First-principles data

At the DFT-HSE06 level, Ce2N2Te (P-3m1) shows a cell volume per atom of 19.8 Å³ per atom.
At the MS2 level, the titanium iridium silicide TiIrSi2 (Pmc2_1) shows a cell volume per atom of 14.0 Å³ per atom.
According to MACE-MPA-0 (machine-learned potential), intermetallic Mg2Pd3In (R-3m) has a cell volume per atom of 18.7 Å³ per atom.
At the DFT-HSE06 level, the barium platinum tin germanide BaPtSnGe2 (Fmm2) shows a cell volume per atom of 23.3 Å³ per atom.
At the PET-OMat-S (machine-learned potential) level, the cobalt indium carbide Co3InC (Pm-3m) shows a cell volume per atom of 11.2 Å³ per atom.
At the DFT-PBEsol level, the zinc manganese oxide ZnMnO3 (R-3) shows a cell volume per atom of 9.6 Å³ per atom.
According to HISS, intermetallic Cu3PtCd8 (Pm-3m) has a cell volume per atom of 20.9 Å³ per atom.
At the DFT-PBEsol level, IrCu2Ga (P4/mmm) shows a cell volume per atom of 12.7 Å³ per atom.
At the DFT-PBEsol level, CuMgZnAlS4 (I-4) shows a cell volume per atom of 19.4 Å³ per atom.
At the CHGNet 0.3.0 (machine-learned potential) level, the nickel copper antimonide NiCuSb2 (P-3m1) ((11-20) biaxial strain, ε = +1%) shows a cell volume per atom of 18.6 Å³ per atom. Experiment gives unstrained NiCuSb2 (P-3m1) a volume of 18.26 Å³/atom (diffraction).
At the DFT-r2SCAN level, TaSi7C2Ge6 (Imm2) shows a cell volume per atom of 18.7 Å³ per atom.
At the DFT-r2SCAN level, the lead telluride PbTe (P6_3/mmc) shows a cell volume per atom of 35.4 Å³ per atom. In experiments on PbTe (Fm-3m), the volume is 33.90 Å³/atom (diffraction).
According to WC, BaSrIn2N2 (Imma) has a cell volume per atom of 21.9 Å³ per atom.
According to CHGNet 0.3.0 (machine-learned potential), CdSnS2 (C2/m) has a cell volume per atom of 22.9 Å³ per atom.
According to AM05, the potassium sodium scandium selenide KNa2Sc3Se6 (Cm) has a cell volume per atom of 24.1 Å³ per atom.
According to DFT-HSE06, the cadmium gallium bismuth telluride CdGa4Bi4Te (R3m) ((11-20) biaxial strain, ε = +1.5%) has a cell volume per atom of 33.4 Å³ per atom.